Task: estimate the revTPSS result for the (100) surface of PbGeSSe (space group Pmn21) (6.1 Å film).
Answer: calculated band gap 0.45 eV

Task: estimate the HSE06 hybrid DFT result for SnSb2Te4 (space group R-3m).
Answer: calculated band gap 0.44 eV

Q: What does PBE+D3(BJ) give for ordered SnS1.75Se0.25 (space group #6)?
A: The calculated band gap is 1.10 eV.

Experiment gives GaSe (P63mc) a band gap of 3.5 eV (film, 1 layer, 77 K, scanning tunnelling spectroscopy).
Task: estimate the DFT-LDA result for a free-standing 2D crystal of delta-gallium selenide (N = 2 layers).
Answer: calculated band gap 1.28 eV

Q: What does HSE06 hybrid DFT give for BaCaZrTiO6 (space group F-43m)?
A: The calculated band gap is 3.90 eV.

Task: estimate the DFT (PBE) result for the (010) facet of Cd1 Mg5 (space group #12) (9.5-Å-thick slab).
Answer: calculated band gap 0.00 eV

In experiments on Mg2GeO4 (spinel, Fd-3m), the optical gap is 5.1 eV (film, spectroscopic ellipsometry).
Task: estimate the r2SCAN meta-GGA result for magnesium orthogermanate (Mg2GeO4) (space group #122).
Answer: calculated band gap 4.03 eV

Q: What does HSE06@PBE give for Cd1 S2 Se1 Te1 Zn3 (space group #8)?
A: The calculated band gap is 1.26 eV.

Task: estimate the HSE06@PBE result for lithium nitrate (LiNO3) (space group #167).
Answer: calculated band gap 5.14 eV

Task: estimate the HSEsol result for BiSbS3 (space group C2/m).
Answer: calculated band gap 0.97 eV

Q: What does DFT (PBEsol) give for hexagonal zirconium monoxide?
A: The calculated band gap is 0.00 eV.

Task: estimate the GW (G0W0 from PBE) result for ordered Sc0.5Al0.5N (space group #12).
Answer: calculated band gap 1.98 eV

Task: estimate the PBE0 result for Ge1 Si6 Sn5 (space group #157).
Answer: calculated band gap 1.29 eV

Q: What does PBEsol+D3(BJ) give for a free-standing 2D crystal of Bi1 S2 Sb1 Se1?
A: The calculated band gap is 0.57 eV.

Task: estimate the HSE06 hybrid DFT result for CuPt-ordered InP0.5As0.5 (space group #160).
Answer: calculated band gap 0.81 eV

Experimentally, bulk NbN (phase not stated) has a band gap of 0 eV (a metal, no gap).
Q: What does vdW-DF-cx give for the (11-20) surface of δ′-NbN (space group P63/mmc) (4.5 Å film)?
A: The calculated band gap is 0.00 eV.